Calculated properties

TlSn2Te3 (No. 164) | r2SCAN+rVV10 | mean atomic volume 32 Å3/atom
rock-salt cadmium(II) sulfide (No. 225) | HSE06+D3 | mean atomic volume 19 Å3/atom [lab value: CdS (F-43m): volume 24.81 Å³/atom (diffraction)]